[MACE-MPA-0 (machine-learned potential)] orthorhombic Hf2ZrTaO8 (Pmm2, orthorhombic): atomic volume = 11.2 Å3/atom
[SevenNet-0 (machine-learned potential)] cubic Li6AsPO8 (P23, cubic): atomic volume = 10.4 Å3/atom
[PBEsol] tetragonal LiMnAs (P4/nmm, tetragonal): atomic volume = 16.8 Å3/atom [observed: volume = 18.72 Å³/atom (diffraction)]
[PBE] orthorhombic PtCuSn2 (Pnnm, orthorhombic), biaxially strained by +1.5% in the (001) plane: atomic volume = 20.3 Å3/atom